Computed values

Compound	Space group	System	Method	Remark	Result	observed
Zr5Cu3	P4/mmm, tetragonal	-	SCAN	-	density of states within about 0.2 eV of the Fermi energy 0.806 states/eV per atom	-
CrSn2	P6222, hexagonal	(0001)-plane biaxial strain: -1.5%	PBEsol+DMFT	-	max. long-lived d moment (PM state) 3.034 μ_B; maximum instantaneous local moment of a d shell 3.425 μ_B	-
SnW2Se8	P-3m1, trigonal	-	r²SCAN+D3(BJ)	-	calculated band gap Eg 0.00 eV	-
La6AgAuO12	C2/m, monoclinic	-	HSE06	-	cell parameter a 7.916 Å; lattice parameter b 11.47 Å; c 7.180 Å; calculated density 7.157 g/cm³; nearest-neighbor distance averaged over all atoms 2.171 Å; conventional unit-cell parameter β 108.8 deg	-
VSnS2Se2	P-3m1, trigonal	-	r²SCAN-L	-	magnetic moment 0.17 μB per atom	-
IrCo8	I4/mmm, tetragonal	-	SevenNet-0 (machine-learned potential)	-	ΔEf 0.01 eV per atom	-
PdNiCu3	C2/c, monoclinic	-	PBEsol	without LO-TO splitting	top zone-centre optical mode 275 cm-1	-
Bi3MnFeSb3O14	R-3m, rhombohedral	-	r2SCAN	not the ground state	calculated density 7.733 g/cm³; nearest-neighbor distance averaged over all atoms 2.034 Å; cell parameter a 7.463 Å; c 17.73 Å; mean distance d_avg of the 8 nearest atoms from the Bi site 2.513 Å	-
orthorhombic yttrium orthoaluminate	-	(100)-plane biaxial strain: +1%	LAK	-	electron effective mass m* 1.78 m_e	-
Pd6AuPt	P4/mmm, tetragonal	-	r²SCAN+SOC	-	cell volume per atom 15.2 Å³ per atom	-
Sc5MnPd4	P4/mmm, tetragonal	-	LDA (VWN)	-	calculated band gap Eg 0.00 eV	-
CaCoAgSi2	I-4m2	-	SevenNet-0 (machine-learned potential)	-	cell volume per atom 17.4 Å³ per atom	-
BaLuAgS3	Cmcm, orthorhombic	(001)-plane biaxial strain: -0.5%	PBEsol	-	cell volume per atom 22.6 Å³ per atom	-
Yb2AgAuIn4	Amm2, orthorhombic	-3% [010] uniaxial strain	HSE06	doubtful	density of states within about 0.2 eV of the Fermi energy 0.269 states/eV per atom	-
Ca6AlFeO2	Fm-3m, cubic	-	PET-OMat-S (machine-learned potential)	-	cell volume per atom 22.9 Å³ per atom	-
KAgCl3	R-3c	started as R-3c	vdW-DF-C09	-	cell volume per atom 25.2 Å³ per atom	-
TaAg2Al5	I4/mmm	-	HSE06	-	calculated band gap Eg 0.00 eV	-
Co4Pd3Ni2	C2/m, monoclinic	-	PBEsol	-	cell parameter a 10.79 Å; lattice parameter b 3.623 Å; c 5.796 Å; calculated density 10.37 g/cm³; nearest-neighbor distance averaged over all atoms 2.445 Å; conventional unit-cell parameter β 108.1 deg	-
ordered Sn1.5SiGe0.5N4	Cm, monoclinic	2.5 GPa	DD-RSH-CAM	-	calculated minimum direct band gap 2.832 eV	-
Fe4PdAl5	P4/mmm, tetragonal	-	PBEsol	-	cell volume per atom 12.0 Å³ per atom	-
TiNb5NiPt	Pmm2	+1.5% biaxial strain in the (100) plane	MS-PBEl	-	density of states within about 0.2 eV of the Fermi energy 0.802 states/eV per atom	-
Cs2PtI6	Fm-3m	+1.5% biaxial strain in the (111) plane, other dimensions held	r2SCAN	-	calculated band gap Eg 0.81 eV	unstrained Cs2PtI6 (Fm-3m): optical gap = 1.3 eV (powder, UV-vis-NIR with integrating sphere)
Ti5Cr	Cmmm, orthorhombic	-	WC	doubtful: it includes the strain energy of another functional's geometry	ΔEf 0.03 eV per atom	-
LaIrPb2	Cmcm, orthorhombic	-	HSE06	doubtful: it includes the strain energy of another functional's geometry	ΔEf -0.44 eV per atom	-
Mg4La4BiSb3O2	Amm2	-	optPBE-vdW	-	density of states within about 0.4 eV of the Fermi energy 0.486 states/eV per atom	-
C3H12AlN	R3m, rhombohedral	(11-20)-plane biaxial strain: +2.4%	LDA	-	cell volume per atom 8.5 Å³ per atom	-
MgZr6Al	Cmmm	Cmmm order	EAM (force field)	-	G_VRH 27.36 GPa; Hill-averaged Young's modulus 74.89 GPa; maximum zone-centre phonon frequency ω_max of the modelled cell 301.7 cm-1; relative energy vs. P4/mmm ordering -3.031 meV atom⁻¹; Poisson's ratio (Voigt–Reuss–Hill average) 0.368; polycrystalline longitudinal sound velocity 4.870 km s⁻¹	-
Sc3Rh2Ag3	P-62m	-	LDA	-	cell volume per atom 17.1 Å³ per atom	-
InBr2I	P63/mmc, hexagonal	-	r2SCAN	doubtful: two programs disagree under PBEsol	calculated band gap Eg 1.25 eV	-
ordered Hf0.5Zr0.5V3Ge2	Amm2, orthorhombic	(001) in-plane biaxial strain of +2.4%, no out-of-plane cell relaxation	r2SCAN	doubtful: the average over energy may be far from the value at the Fermi level itself, and can even change the other way	density of states within about 0.4 eV of the Fermi energy 0.533 states/eV per atom	-
MoAu5	P-62m, hexagonal	-	SevenNet-l3i5 (machine-learned potential)	-	ΔEf 0.20 eV per atom	-
In2AlSbAs2	Imm2, orthorhombic	-	r2SCAN	-	cell volume per atom 28.7 Å³ per atom	-